Computed values

Calculations on the InAlO3(100) surface (Pnma, no. 62) (slab thickness = 7.9 Å) with DFT-PBEsol yield an ionization energy of 6.73 eV.
With DFT-PBEsol, we obtain for the (001) surface of LiGaSi2O6 (C2/c) (7.4 Å film) an ionization energy of 6.31 eV.
Calculations on V5Al3 (I4/mmm, no. 139) with DFT-HSE06 yield a near-Fermi-level density of states (DOS, window half-width ≈ 0.2 eV) of 0.514 states/eV per atom.
Calculations on Ti-site Mn (site 5 of 5) in Ti7VSi8 (Pmmm, no. 47) (on 1 of 14 sublattice sites) with vdW-DF-cx yield a near-Fermi-level density of states (DOS, window half-width ≈ 0.4 eV) of 0.658 states/eV per atom, a spin polarization ratio near the Fermi energy of 0.52 %, a net spin magnetisation per cell of 2.863 μB and a largest local magnetic moment (spin contribution) of 2.399 μB.
Calculations on the Au2SnBi(11-20) surface (P-6m2, no. 187) (slab thickness = 6.7 Å) with DFT-HSE06 yield a near-Fermi-level density of states (DOS, window half-width ≈ 0.2 eV) of 0.428 states/eV per atom.
With DFT-PBEsol, we obtain for the RuIr5(100) surface (Cmmm, no. 65) (slab thickness = 5.7 Å) a near-Fermi-level density of states (DOS, window half-width ≈ 0.2 eV) of 1.163 states/eV per atom.
With r²SCAN+D3(BJ)-ATM, we obtain for O-site C (site 2 of 4) in alpha-Cu3V2O8 (on 1 of 16 sublattice sites) (remark: doubtful: it includes the strain energy of another functional's geometry) a substitution energy E_sub of 4.83 eV.
With HSEsol, we obtain for the Y8FeGa2(110) surface (C2/m, no. 12) (slab thickness = 4.8 Å) a workfunction of 2.94 eV.
Calculations on an ultrathin sheet of ordered MoS1.5Te0.5 (C2/m, no. 12) (2-layer-thick film) with HSE12s yield a calculated minimum direct band gap of 1.772 eV.
Calculations on Cu substituting for Pt in orthorhombic PtSi (Pnma) (12.5% Cu) with DFT (LDA) yield a near-Fermi-level density of states (DOS, window half-width ≈ 0.4 eV) of 0.269 states/eV per atom.
With HSEsol, we obtain for a (001) slab of Sc6Ag5Sn (approximately 7 Å thick, {110} in cubic notation, with cadmium replacing the outermost silver) a workfunction of 4.12 eV.
With DFT-HSE06, we obtain for hexagonal WO3 (P6/mmm, no. 191) a calculated widest band gap in the vicinity of the Fermi level of 1.717 eV and a calculated energy gap between occupied and unoccupied states of 1.717 eV. Experiment gives WO3 (P6/mmm) a band gap of 2.81 eV (nanostructure, UV-vis diffuse reflectance).
Calculations on the Fe5Ir(100) surface (Cmmm, no. 65) (slab thickness = 6.1 Å) with HISS yield a magnetic moment of 2.75 μB per atom.
Calculations on the ScFeSi(100) surface (P4/nmm, no. 129) (slab thickness = 7.8 Å) with DFT-r2SCAN (remark: doubtful) yield a magnetic moment of 0.09 μB per atom.
Calculations on Ti2Co3NiAl10 (Amm2, no. 38) with DFT-HSE06 yield a calculated bandgap energy of 0.00 eV.
Calculations on the K2MnGeF6(10-10) surface (R-3, no. 148) (slab thickness = 3.5 Å) with DFT-PBEsol yield a surface energy of 0.17 J/m².
Calculations on the CaPdAuGa2(100) surface (P4/nmm, no. 129) (slab thickness = 6.3 Å) with r²SCAN+rVV10 yield a workfunction of 3.83 eV.
With HSE03, we obtain for an ultrathin sheet of HfSbTe4 (C2/m, no. 12) (1L) a calculated bandgap energy of 0.00 eV.
Calculations on a neutral Pt-on-Se antisite (site 2 of 2) in Pt3TeSSe4 (P3) (27-atom cell, from the pure elements) with rev-vdW-DF2 yield a formation enthalpy of 0.66 eV.
With DFT-PBEsol, we obtain for Fe-site Ru (14-fold site) in ZrFe3Ge2 (P63/mmc, no. 194) (on 1 of 18 sublattice sites) a substitution energy E_sub of 1.00 eV.
With TM, we obtain for the Pb4CdS5(001) surface (I4/m, no. 87) (slab thickness = 11.7 Å) a calculated minimum direct band gap of 1.699 eV.
Calculations on the (110) surface of ZrTe2 (C2/m) (10.7 Å film) with HISS (remark: doubtful: it includes the strain energy of another functional's geometry) yield a surface energy of 0.60 J/m².
Calculations on Bi substituting for Si (site 3 of 3) in Ca2PtPd3Si4 (C222) (1 in 12) with r²SCAN+SOC yield a near-Fermi-level density of states (DOS, window half-width ≈ 0.4 eV) of 0.398 states/eV per atom.
Calculations on Cd4ZnHgS6 (Cm, no. 8) with DFT-r2SCAN yield a cell volume per atom of 24.5 A^3/atom.
With PBEsol+DMFT, we obtain for a (100) slab of Hf2Co2In (thickness ≈ 7 Å, indices referred to the ordered cell, Ir substituted for the outermost Co) a largest lasting magnetic moment of any d shell in the paramagnetic regime of 0.134 μB, a largest instantaneous d-shell magnetic moment of 1.417 μB and an effective mass enhancement of 1.074.
With DFT (LDA), we obtain for Sc8Ru2ZnCu (I4/mmm, no. 139) (remark: doubtful: it includes the strain energy of another functional's geometry) a formation enthalpy of -0.27 eV/atom.
Calculations on BaHfP2O8 (C2/m, no. 12) with HISS yield a calculated widest band gap in the vicinity of the Fermi level of 7.750 eV and a calculated energy gap between occupied and unoccupied states of 7.750 eV.
Calculations on the Mg4Pt2GaSi(11-20) surface (P-6m2, no. 187) (slab thickness = 8.6 Å) with DFT-HSE06 (remark: doubtful: it includes the strain energy of another functional's geometry) yield a surface energy of 1.21 J/m².
Calculations on Co-site Ir (site 2 of 2) in Co4NiSi10 (I4/mmm, no. 139) (6.25% Ir substitution) with DFT-r2SCAN yield a near-Fermi-level density of states (DOS, window half-width ≈ 0.4 eV) of 0.273 states/eV per atom.
Calculations on the TaCo4Ga3(100) surface (I4/mmm, no. 139) (slab thickness = 10.2 Å) with r²SCAN+rVV10 yield a calculated bandgap energy of 0.00 eV.
With HSE12s, we obtain for ZrNbCN (Pmm2, no. 25) a near-Fermi-level density of states (DOS, window half-width ≈ 0.4 eV) of 0.270 states/eV per atom.
With DFT-PBEsol, we obtain for Y8C3NSe4 (R-3m, no. 166) a C33 of 200.1 GPa, a C44 of 84.67 GPa and a Hill-averaged Poisson ratio of 0.220.